## ZnB2O4 (I-4)
hybrid DFT (HSE06) results
calculated minimum vertical gap between the valence and conduction bands: 7.32 eV
ρ: 4.32 g/cm³
E_compound − E_competing phases: 50 meV/atom
measured: ZnB2O4 (phase not stated): density 4.2 g/cm³ (single crystal)

## Cs2CuNbTe4 (C2)
DFT (r2SCAN) results
enthalpy of formation: -0.85 eV per atom

## ZnMn(BO3)2 (R-3)
r²SCAN+rVV10 results
enthalpy of formation: -2.27 eV per atom

## MgBeSe2(103) surface (I-42d)
r²SCAN+rVV10 results
surface formation energy: 0.78 J/m2

## W4Ni6Pd5 (Immm)
DFT (r2SCAN) results
enthalpy of formation: -0.02 eV per atom

## PbMg11Te12 (P3m1)
DFT (r2SCAN) results
enthalpy of formation: -0.98 eV per atom

## NaBeAs (P63/mmc)
DD-r²SCANH with spin-orbit coupling results
calculated bandgap energy: 2.25 eV

## LaAgTe2 (P21/c)
r²SCAN+rVV10 results
K_0: 47 GPa

## NaSiO(OH)3 (P63)
r²SCAN+rVV10 results
net magnetization: 0.00 μB/atom

## Na6Li6MgO7 (R-3)
r²SCAN+rVV10 results
enthalpy of formation: -1.58 eV per atom

## BaCu2ZrS4 (P2221)
hybrid DFT (HSE06) results
calculated minimum vertical gap between the valence and conduction bands: 2.58 eV
calculated band-gap energy (incl. SOC): 2.43 eV

## Y2AuIn (Fm-3m)
DFT (r2SCAN) results
mean atomic volume: 25.0 Å3/atom

## NbFe10Co18Ni4Cu2Ga13 (Pm)
DFT (r2SCAN) results
ρ: 8.67 g/cm³
E_compound − E_competing phases: 61 meV/atom
atomization energy per atom: 4.42 eV per atom
N(E_F): 0.25 per eV per atom

## Zr5TaN6(10-1) surface (C2/m)
DFT (r2SCAN) results
surface formation energy: 1.50 J/m2

## CuAlP2Se6 (R3)
r²SCAN+D4 results
G-modulus: 19 GPa
elastic modulus: 48 GPa

## Ca4Rh3H12 (Im-3m), (321) surface
DFT (r2SCAN) results
surface formation energy: 1.01 J/m2

## Pb2ZnSi2O7 (C2/c)
DFT (r2SCAN) results
enthalpy of formation: -2.25 eV per atom

## BeAl2Ge2O8(001) surface (I41/acd)
DFT (r2SCAN) results
surface formation energy: 1.50 J/m2

## HgO (P3121)
hybrid DFT (HSE06) results
net magnetization: 0.00 μB/atom

## PbCd2S3 (P-3m1)
r²SCAN+rVV10 results
K_0: 77 GPa

## La2SnO(001) surface (P21/c)
DFT (r2SCAN) results
surface formation energy: 0.80 J/m2

## NiTi11O24 (P2)
r²SCAN+U results
G-modulus: 101 GPa
elastic modulus: 264 GPa

## Cd6GeTe8 (Imm2)
r²SCAN+rVV10 results
K_0: 32 GPa

## Pd5Pb3 (C2/c)
DFT (r2SCAN) results
net magnetization: 0.00 μB/atom

## CuP2O6 (C2/c)
DFT (r2SCAN) results
mean atomic volume: 12.2 Å3/atom
measured: volume 11.86 Å³/atom (diffraction)

## Pa2AlC (P63/mmc)
DFT (r2SCAN) results
net magnetization: 0.00 μB/atom

## Ga5Al3GeO14 (P1), pair: Al Ga
a learned potential, in random cells that it relaxed and DFT didn't results
chemical ordering energy from an ML potential on its own optimized structures, without DFT reoptimization: 9 meV/atom

## ZrCl2(100) surface (P-1)
DFT (r2SCAN) results
r2SCAN molecular adsorption energy of H2: -0.19 eV

## Hf2ZrNbWC5 (R3m)
DFT (r2SCAN) results
G-modulus: 190 GPa
elastic modulus: 466 GPa

## KTi3ON3 (P4/nmm)
DFT (r2SCAN) results
ρ: 3.93 g/cm³
E_compound − E_competing phases: 96 meV/atom
atomization energy per atom: 5.92 eV per atom
N(E_F): 0.38 per eV per atom

## ordered IrSbTe0.5S0.5 (P21)
r²SCAN+rVV10 results
K_0: 139 GPa

## CaHgTe2 (Pa-3)
r²SCAN+rVV10 results
calculated minimum vertical gap between the valence and conduction bands: 2.38 eV